Ca3Mn2O7 (Cmc21): calculated and measured properties

Band gap: measured: 1.29 eV (polycrystal, 295 K, diffuse reflectance) | calculated: DFT (r2SCAN) 1.44 eV; r2SCAN+U+rVV10 1.61 eV; DFT (LDA) 0.47 eV; DFT (PBEsol) 0.59 eV; hybrid DFT (HSE06) 2.69 eV; r2SCAN+U 1.58 eV
Volume: measured: 11.10 Å³/atom (298 K, diffraction) | calculated: DFT (PBEsol) 10.96 Å³/atom; hybrid DFT (HSE06) 10.97 Å³/atom; r2SCAN+U 11.07 Å³/atom; PET-OMat-S (machine-learned potential) 11.61 Å³/atom; r2SCAN+U+rVV10 10.97 Å³/atom; DFT (r2SCAN) 11.01 Å³/atom; PBE+U 11.58 Å³/atom